First-principles data

formula & space group & case & theory & remark & result & experiment \\
\hline
hexagonal NdH3O3 & - & - & OFR2 & - & near-Fermi-level density of states (DOS, window half-width ≈ 0.4 eV) 0.424 states/eV per atom; spin polarization near the Fermi level 100 %; highest spin moment of any atom 2.298 μ_B & - \\
Sr$_2$Ir$_4$InGe$_3$ & P-4m2 & - & PBEsol & - & near-Fermi-level density of states (DOS, window half-width ≈ 0.4 eV) 0.442 states/eV per atom & - \\
TaW$_3$Mo$_2$N$_6$ & P3m1 & neutral nitrogen vacancy (site 3 of 6), 48-atom supercell & r2SCAN & - & near-Fermi-level density of states (DOS, window half-width ≈ 0.4 eV) 0.627 states/eV per atom & - \\
CuRhGe & P-62m & Sn substituting for Ge (next to 6 Cu and 3 Rh), 1 in 9 & rMS-RPBEl & - & near-Fermi-level density of states (DOS, window half-width ≈ 0.4 eV) 0.268 states/eV per atom & - \\
Rh$_2$MoO$_6$ & P4$_2$/mnm & neutral oxygen self-interstitial, 36-atom supercell & PBEsol & - & near-Fermi-level density of states (DOS, window half-width ≈ 0.4 eV) 0.361 states/eV per atom & - \\
ordered Hf$_{1.5}$Zr$_{0.5}$BiAs & P3m1 & silicon on the arsenic site (next to 6 Hf), substituted fraction x = 1/8 & r2SCAN & - & near-Fermi-level density of states (DOS, window half-width ≈ 0.4 eV) 0.346 states/eV per atom & - \\
Y$_3$MoC$_3$ & Cmcm & lanthanum on the yttrium site (site 1 of 2), doped with 16.7% lanthanum & HSE06 & - & near-Fermi-level density of states (DOS, window half-width ≈ 0.4 eV) 0.309 states/eV per atom & - \\
TiVMo$_2$O$_6$ & R3 & - & r2SCAN+rVV10 & doubtful: the cells may differ in a second way, such as a distortion that only some of them made, so their differences needn't come from the stated change & near-Fermi-level density of states (DOS, window half-width ≈ 0.4 eV) 0.272 states/eV per atom; spin polarization near the Fermi level -54.60 % & - \\
Ca$_5$Zn$_3$ & Fmmm & magnesium on the zinc site (site 2 of 3), substituted fraction x = 1/12 & r2SCAN+SOC & - & near-Fermi-level density of states (DOS, window half-width ≈ 0.4 eV) 0.812 states/eV per atom & - \\
ScTiRu$_6$B & F-43m & - & LAK & - & near-Fermi-level density of states (DOS, window half-width ≈ 0.4 eV) 1.099 states/eV per atom & - \\
AgPd2AuO4 & P2/m & S substituting for O (3-fold site), 1 in 12 & PBEsol & doubtful: it relaxed to a cell whose proportions differ from the given one's by over 8% & near-Fermi-level density of states (DOS, window half-width ≈ 0.4 eV) 0.285 states/eV per atom & - \\
Sr2ZnGa4Al3 & P-4m2 & neutral Sr vacancy, 30-atom cell & HSE06 & - & near-Fermi-level density of states (DOS, window half-width ≈ 0.4 eV) 0.274 states/eV per atom & - \\
ordered Sn$_{0.25}$Ge$_{0.75}$ & R-3m & - & PBEsol & - & near-Fermi-level density of states (DOS, window half-width ≈ 0.4 eV) 0.083 states/eV per atom & - \\
EuBi$_2$O$_4$Cl & P4/mmm & neutral antisite bismuth on the europium sublattice, 32-atom supercell & HSE06 & - & near-Fermi-level density of states (DOS, window half-width ≈ 0.4 eV) 0.000 states/eV per atom; net μ$_{spin}$ per cell 18 μ_B; highest spin moment of any atom 5.987 μ_B & - \\
Pt$_2$Bi$_3$Te & P-3 & bromine on the tellurium site, substituted fraction x = 1/6 & AM05 & - & near-Fermi-level density of states (DOS, window half-width ≈ 0.4 eV) 0.464 states/eV per atom & - \\
Mg$_4$Ag$_3$Sn & R-3m & neutral antisite magnesium on the tin sublattice, 32-atom supercell & PBEsol & - & near-Fermi-level density of states (DOS, window half-width ≈ 0.4 eV) 0.287 states/eV per atom & - \\
TaIrAl & P-62m & - & LAK & - & near-Fermi-level density of states (DOS, window half-width ≈ 0.4 eV) 0.368 states/eV per atom & - \\
UPdIn & P31m & - & rVV10 & - & near-Fermi-level density of states (DOS, window half-width ≈ 0.4 eV) 1.758 states/eV per atom; spin polarization near the Fermi level 65.71 %; highest spin moment of any atom 2.078 μ_B & UPdIn (P-62m): ordered moment 1.5 μB (for U) \\
double perovskite Ba$_2$CaReO$_6$ & I4/m & technetium on the rhenium site, substituted fraction x = 1/4 & HSE06 & - & near-Fermi-level density of states (DOS, window half-width ≈ 0.4 eV) 0.384 states/eV per atom & - \\
TaCu3Zn2 & P4/mmm & - & PBEsol & - & near-Fermi-level density of states (DOS, window half-width ≈ 0.4 eV) 0.409 states/eV per atom & - \\
ZrTiNbN3 & C2/c & neutral Nb-on-Zr antisite, 36-atom cell & HSE12 & - & near-Fermi-level density of states (DOS, window half-width ≈ 0.4 eV) 0.285 states/eV per atom & - \\
SnSi$_5$C$_3$Ge$_3$ & Pmm2 & boron on the carbon site (site 1 of 3), substituted fraction x = 1/12 & HSE06 & - & near-Fermi-level density of states (DOS, window half-width ≈ 0.4 eV) 0.074 states/eV per atom & - \\
V6WGe & Amm2 & - & SCAN & - & near-Fermi-level density of states (DOS, window half-width ≈ 0.4 eV) 0.971 states/eV per atom & - \\
ordered In$_{0.25}$Ga$_{0.25}$Al$_{0.5}$Sb & P-42m & neutral antimony vacancy, 32-atom supercell & HISS & - & near-Fermi-level density of states (DOS, window half-width ≈ 0.4 eV) 0.318 states/eV per atom & - \\